First-principles data

Compound  Symmetry  System  Method  Result  lab value
LaPdCd2  Cmcm  -  DFT-PBEsol  rise of the phonon-limited resistivity with temperature at 300 K 0.34 % per K  -
PbReO4Cl  Pmn21  -  r2SCAN, static, by perturbation theory  powder-averaged static d 1.69 pm/V; largest static d for like polarisations 2.40 pm/V  -
zinc metaborate  C2  -  r2SCAN+rVV10  density 3.75 g/cm³; energy above competing phases 93 meV/atom; cohesive energy 5.97 eV/atom  ZnB2O4 (phase not stated): density = 4.2 g/cm³ (single crystal)
LiAuSn  F-43m  -  r2SCAN, for the best-conducting or the mean polarisation  energy of the lowest plasmon for the best-conducting or the mean polarisation 3.30 eV  -
Ba3Ho4O9  R-3c  -  r2SCAN, quasi-harmonic to first order  mean linear thermal expansion at 300 K by r2SCAN 8.7 10⁻⁶/K; mean linear thermal expansion from 300 to 1000 K by r2SCAN 9.6 10⁻⁶/K; mean Grüneisen parameter at 300 K by r2SCAN 1.43; thermal pressure coefficient at 300 K by r2SCAN 3.03 MPa/K  -
PbF4  I4/mmm  -  hybrid DFT (HSE06)  computed band gap 3.91 eV  -
IrBe2Al  Fm-3m  -  DFT-PBE  formation energy -0.38 eV/atom  -
La2C2I  P3121  -  DFT-PBEsol  formation energy -0.70 eV/atom  -
LuSF  P2₁3  -  DFT (r2SCAN)  net magnetic moment 0.00 μB/atom  -
Cu₂Te₂I  Immm  -  r2SCAN+rVV10  share of sunlight that a flat surface absorbs 50 %; plasmonic quality −ε1/ε2 at 633 nm 1.57; reflectance at 633 nm 43 %  -
Hg₂BOF₃  Cm  -  r2SCAN+rVV10  energy above competing phases 1 meV/atom  -
Hg₂S₃O₁₀  P2/c  -  DFT (r2SCAN)  formation energy -1.10 eV/atom  -
hafnium silicon telluride  P4/nmm  -  r2SCAN+rVV10, from the optical spectrum  plasma energy of the free electrons 3.66 eV  -
SrTl₂Sn  P4/mmm  -  DFT (r2SCAN)  density 8.56 g/cm³; energy above competing phases 64 meV/atom; cohesive energy 2.64 eV/atom; states at Fermi level 0.54 per eV per atom  -
KSrTiNbO₆  F-43m  -  r2SCAN+rVV10  density 4.92 g/cm³; energy above competing phases 18 meV/atom; cohesive energy 6.33 eV/atom  -
Mg₅TaO₃N₃  Cm  gap: HSE06, wavelength: 1550, thickness: 500  r2SCAN+rVV10 with independent particles and HSE06's gap, at long wavelengths  long-wave refractive index by independent particles 2.28; long-wave birefringence by independent particles 0.219  -
BaHSI  R3m  -  hybrid DFT (HSE06)  computed band gap 4.94 eV  -
ScPtP  Pnma  -  r2SCAN+rVV10  net magnetic moment 0.00 μB/atom  -
Mg₃WO₆  R3  -  DFT (r2SCAN)  formation energy -2.76 eV/atom  -
Li₂BaTiO₄  I-42m  -  DFT (r2SCAN)  computed least direct gap 5.26 eV  -
Ca₂CuSi₃  Imm2  -  DFT (r2SCAN)  volume 19.7 Å³/atom  -
Nb₃ReRu₂  P-3m1  -  anisotropic Eliashberg theory in PBEsol  superconducting temperature by anisotropic Eliashberg theory 23.9 K  -
gallium antimonide  -  -  hybrid DFT (HSE06)  net magnetic moment 0.00 μB/atom  -
tellurium trioxide  R-3c  temperature: 300, bands: hse06, carriers: holes, doping: 19  r2SCAN's bands fitted to HSE06's (with spin-orbit coupling)  band gap of the bands used, in HSE06 with spin-orbit coupling 2.94 eV  -
MgSnP2  I-42d  -  G₀W₀@r2SCAN (with r2SCAN's spin-orbit coupling added)  computed least direct gap by G0W0 with spin-orbit coupling 2.38 eV; computed excess of the least direct gap over the band gap by G0W0 with spin-orbit coupling 0.00 eV  -
La₅Ge₃  P6₃/mcm  -  r2SCAN+rVV10  highest plasma frequency 1.98 eV; ratio of the highest to the middle plasma frequency 1.2  -
SnTa₂O₆  C2/c  gap: G0W0, wavelength: 589, thickness: 500  r2SCAN+rVV10 with independent particles and G0W0's gap  spread of the onset of absorption between polarisations 0.24 eV; absorption coefficient at 589 nm 0.00 per μm; electronic permittivity by independent particles 5.01; Abbe number 22.7  -
Heusler LaCu₂In  -  -  r2SCAN+rVV10  volume 19.8 Å³/atom  volume = 20.04 Å³/atom (diffraction)
Li₂Mg₂Ga₅Al  R3m  -  DFT (r2SCAN)  net magnetic moment 0.00 μB/atom  -
HgVO3  P-1  -  QSGW with the vertex  band gap by QSGW with the vertex 3.23 eV; least direct gap by QSGW with the vertex 3.54 eV  -
CaZn₂As₂  P-3m1  -  hybrid DFT (HSE06)  computed band gap 1.30 eV  -
Nb₂Pd  Fmmm  -  DFT-PBEsol  density 9.87 g/cm³; states at Fermi level 0.67 per eV per atom  -